Q: What does DFT (PBEsol) give for HfTa in P4/mmm?
A: The cell volume per atom is 19.6 Å3/atom.

Q: What does DFT (PBE) give for Rb<sub>3</sub>Bi<sub>2</sub> in C2/c?
A: The cell volume per atom is 48.1 Å3/atom.

Q: What does DFT (PBEsol) give for SnSi<sub>6</sub>C<sub>7</sub> in R3m (+2.4% uniaxial deformation along [0001])?
A: The cell volume per atom is 11.3 Å3/atom.

Task: estimate the PET-OMat-S (machine-learned potential) result for Fe<sub>5</sub>Si<sub>3</sub> in P6<sub>3</sub>/mcm ((0001) plane strained biaxially by -3.6%).
Answer: cell volume per atom 10.8 Å3/atom
Experiment gives unstrained Fe5Si3 (P63/mcm) a volume of 11.58 Å³/atom (diffraction).

Q: What does DFT (PBEsol) give for Na<sub>2</sub>SrV<sub>4</sub>O<sub>12</sub> in P4/nbm (-1.5% uniaxial deformation along [110])?
A: The cell volume per atom is 14.6 Å3/atom.
Measurements on unstrained Na2SrV4O12 (P4/nbm) find a volume of 14.77 Å³/atom (diffraction).

Q: What does DFT (PBE) give for Ni<sub>3</sub>Cd<sub>2</sub>Si<sub>3</sub>As<sub>6</sub> in I-43m?
A: The cell volume per atom is 18.8 Å3/atom.

Q: What does DFT (PBE) give for CdZn<sub>5</sub>O<sub>6</sub> in Cm ((010) plane strained biaxially by -1.5%)?
A: The cell volume per atom is 12.8 Å3/atom.

Q: What does PBE+D3(BJ) give for TiMoS4 in P-6m2?
A: The cell volume per atom is 17.7 Å3/atom.